* Sr4MoO6 in C2/c, no. 15: HSE06 computed least direct gap 1.83 eV
* Cs2SrUSe4 in P2/m, no. 10: HSE06 computed least direct gap 2.61 eV
* NiV3(PO4)4 in Pm, no. 6: HSE06 computed least direct gap 1.58 eV
* Na2TmWO4(PO4) in Ibca, no. 73: HSE06 (remark: 4f levels left out) computed least direct gap 6.48 eV, computed band gap with spin-orbit coupling 6.43 eV, computed least direct gap with spin-orbit coupling 6.43 eV
* Ga5O7(OH) in P63mc, no. 186: HSE06 computed least direct gap 4.36 eV, computed band gap with spin-orbit coupling 4.35 eV
* MnRhTaO6 in P42nm, no. 102: HSE06 computed least direct gap 2.32 eV, computed band gap with spin-orbit coupling 2.16 eV
* K2Ga2As2O7 in P-3m1, no. 164: HSE06 computed least direct gap 5.60 eV, computed band gap with spin-orbit coupling 5.49 eV
* SbAsF8 in P21/m, no. 11: HSE06 computed least direct gap 5.65 eV, computed band gap with spin-orbit coupling 5.45 eV, computed least direct gap with spin-orbit coupling 5.65 eV
* ordered W0.75Mo0.25Se2 in P-6m2, no. 187: GW (G₀W₀@r2SCAN) computed least direct gap 1.70 eV, quasiparticle weight at valence top 0.76, quasiparticle weight at conduction bottom 0.76, computed band gap with spin-orbit coupling 1.33 eV, computed least direct gap with spin-orbit coupling 1.50 eV
* C15H11BrF3NO2S in P21: HSE06 computed least direct gap 4.66 eV, computed band gap with spin-orbit coupling 4.66 eV
* Na2Ag3Cl8 in C2/m, no. 12: HSE06 computed least direct gap 0.53 eV
* Ni3Co2Sb(PO4)6 in P1, no. 1: HSE06 computed least direct gap 0.44 eV
* K2Cr3O10 in P21/c, no. 14: HSE06 computed least direct gap 3.45 eV, computed band gap with spin-orbit coupling 3.45 eV
* CeNpN3 in Pnma, no. 62: HSE06 computed least direct gap 0.63 eV
* CsNaPbS2 in C2/m, no. 12: HSE06 computed least direct gap 2.64 eV, computed band gap with spin-orbit coupling 2.20 eV, computed least direct gap with spin-orbit coupling 2.42 eV
* Cd(BrO3)2·2H2O in P212121, no. 19: HSE06 computed least direct gap 5.92 eV, computed band gap with spin-orbit coupling 5.87 eV
* C5H6AgN3O2 in Fdd2, no. 43: HSE06 computed least direct gap 3.04 eV, computed band gap with spin-orbit coupling 3.03 eV
* BaGa2Ge2O8 in P21/c, no. 14: HSE06 computed least direct gap 5.32 eV, computed band gap with spin-orbit coupling 5.32 eV
* C6H9KO8 in P21, no. 4: HSE06 computed least direct gap 6.35 eV, computed band gap with spin-orbit coupling 6.32 eV
* NaPTeO5 in P-1, no. 2: GW (G₀W₀@r2SCAN) computed least direct gap 6.31 eV, quasiparticle weight at valence top 0.80, quasiparticle weight at conduction bottom 0.83, computed band gap with spin-orbit coupling 6.09 eV, computed least direct gap with spin-orbit coupling 6.25 eV; vs measured: band gap 3.83 eV (powder, 298 K, UV-vis-NIR diffuse reflectance)
* Zr3VF15 in R-3c: r2SCAN+U computed least direct gap 1.93 eV
* KNaBe2F6 in C2/c: HSE06 computed least direct gap 9.67 eV, computed band gap with spin-orbit coupling 9.67 eV
* C8H4N2 in P21/c, no. 14: r2SCAN+rVV10 computed least direct gap 3.39 eV
* AuCl5 in Cmcm, no. 63: HSE06 computed least direct gap 1.83 eV, computed band gap with spin-orbit coupling 1.89 eV, computed least direct gap with spin-orbit coupling 1.89 eV